Simulation summary

When Cd3Te3O10 (P21) is calculated with PBEsol, the volume is 14.6 Å³/atom.

When Li4SrSe2I2 (P4/mmm) is calculated with PET-OMat-S (machine-learned potential), the lowest optical phonon at the zone centre (negative if imaginary) is 24.15 cm⁻¹.

We ran PBEsol on LuGe2 (Cmmm) (+1% biaxial strain in the (100) plane) and found that its calculated band gap is 0.00 eV. In the lab, unstrained LuGe2 (ZrSi2 type, Cmcm) shows a band gap of 0 eV (a metal, no gap).

We ran PBE on hexagonal tungsten trioxide (P6/mmm) (remark: doubtful: it includes the strain energy of another functional's geometry) and found that its energy relative to the P21/c structure is 38.18 meV/atom.

When A15 Nb3Ga (Pm-3n) is calculated with vdW-DF-cx, the density of states within about 0.2 eV of the Fermi level is 1.544 states/eV per atom.

We ran revPBE on ordered FeSe0.5Te0.5 (P-6m2) and found that its density of states within about 0.2 eV of the Fermi level is 1.063 states/eV per atom, its spin polarisation near the Fermi level is -49.65 % and its largest spin moment on one atom is 2.334 μB.

We ran PET-MAD-S 1.6 (machine-learned potential) on CuAu-I ordered In0.5Ga0.5As (P-4m2) and found that its volume is 25.6 Å³/atom.

We ran PBEsol on LiNbO3-type magnesium titanate (R3c) and found that its lowest optical phonon at the zone centre (negative if imaginary) is 239.5 cm⁻¹.

When GeSi2O6 (C222) is calculated with LDA, the volume is 14.4 Å³/atom.

When FeTeSe (Pmn21) is calculated with PBEsol, the elastic Debye temperature is 417.1 K.

We ran PET-OMat-S (machine-learned potential) on ordered Ti0.5Zr0.5S2 (R-3m) (at 10 gigapascals) and found that its volume is 16.3 Å³/atom.

We ran PBE on SnReS3Se (P3m1) and found that its density of states within about 0.2 eV of the Fermi level is 0.403 states/eV per atom, its spin polarisation near the Fermi level is 65.11 % and its largest spin moment on one atom is 0.913 μB.

When zirconium silicon telluride (ZrSiTe) (P4/nmm) is calculated with revPBE (remark: doubtful), the density of states within about 0.2 eV of the Fermi level is 0.090 states/eV per atom.

When Sr2VFeO5 (Fmm2) is calculated with r2SCAN, the net magnetic moment is 0.00 μB/atom.

When a 2D slab of platinum ditelluride (PtTe2) (+2.25% uniaxial strain along the shortest lattice vector, other dimensions fixed) is calculated with PBEsol (remark: doubtful), the mean electron effective mass is 0.19 m_e.

When Co5Cu (P-3m1) is calculated with PBE, the net magnetic moment is 1.36 μB/atom.

When TiMoRu2 (P4/mmm) is calculated with PBE, the volume is 14.7 Å³/atom.

We ran PBE on rhombohedral LaFeO3 (R-3c) (-4.5% biaxial strain in the (0001) plane) and found that its strain normal to the (0001) plane is 1.302 %.

When a 2D slab of Bi2SeTe2 is calculated with HSE06, the electron affinity is 4.54 eV.

We ran r2SCAN on MgCl2 (P42/mnm) and found that its volume is 21.9 Å³/atom. Experimentally, MgCl2 (P-3m1) has a volume of 22.68 Å³/atom (diffraction).

We ran SevenNet-l3i5 (machine-learned potential) on BiRuO3 (R3c) and found that its elastic constant C44 is 54.88 GPa.

When ordered Hg0.5Cd0.5S0.5Te0.5 (P3m1) (+1.5% uniaxial strain parallel to [11-20]) is calculated with PBEsol, the lattice constant a is 4.356 Å, the lattice constant c is 7.149 Å, the density is 6.607 g/cm³, the mean distance to the nearest neighbour is 2.616 Å, the shortest distance from S to its first shell of neighbours is 2.547 Å and the longest distance from S to its first shell of neighbours is 2.616 Å.

When Sb2Hf2O7 (Fd-3m) is calculated with r2SCAN, the formation energy is -2.55 eV/atom.

When Ca3BiPO8 (R3m) is calculated with MACE-MPA-0 (machine-learned potential), the volume is 14.4 Å³/atom.

When L12 NiAu3 is calculated with PBEsol, the lattice constant a is 3.970 Å, the density is 17.24 g/cm³, the mean distance to the nearest neighbour is 2.807 Å, the shortest distance from Au to its first shell of neighbours is 2.807 Å and the longest distance from Au to its first shell of neighbours is 2.807 Å.

When cadmium oxide (CdO) (Fm-3m) is calculated with PET-OMat-S (machine-learned potential), the shear modulus (Hill average) is 42.56 GPa, the Young's modulus (Hill average) is 114.4 GPa, the elastic constant C11 is 175.2 GPa, the elastic constant C12 is 96.39 GPa, the elastic constant C44 is 44.79 GPa and the Poisson's ratio (Hill average) is 0.344.

We ran r2SCAN on Ta3Mo3N4 (P4mm) and found that its density of states within about 0.2 eV of the Fermi level is 0.304 states/eV per atom.

We ran PBEsol on FeGe2 (Fmmm) (at 20 GPa) and found that its volume is 12.5 Å³/atom.

We ran PBEsol on ordered Mg0.6Cd0.4O (Immm) (+1% equibiaxial strain in (001)) and found that its longest distance from Cd to its first shell of neighbours is 2.399 Å and its strain normal to the (001) plane is -0.726 %.

When Sn4S2SeTe (C2/m) is calculated with PBE, the volume is 27.8 Å³/atom.

When hcp rhenium (P63/mmc) is calculated with SCAN, the density of states within about 0.2 eV of the Fermi level is 0.794 states/eV per atom and the mean Fermi velocity is 5.714 10⁵ m/s.

We ran PBEsol on 4H-SiC (P63mc) and found that its mean electron effective mass is 0.35 m_e. As measured, it has an electron mass of 0.36 m_e (4H, conductivity).